Computed values

ordered Sc0.75Al0.25N [Pmmm], -0.75% (100) biaxial strain by HSE03 → calculated E_gap 1.09 eV
cubic perovskite ScLaO3 by HSEsol → calculated E_gap 4.13 eV [experiment: ScLaO3 (Pnma): band gap = 6.0 eV (onset of optical conductivity)]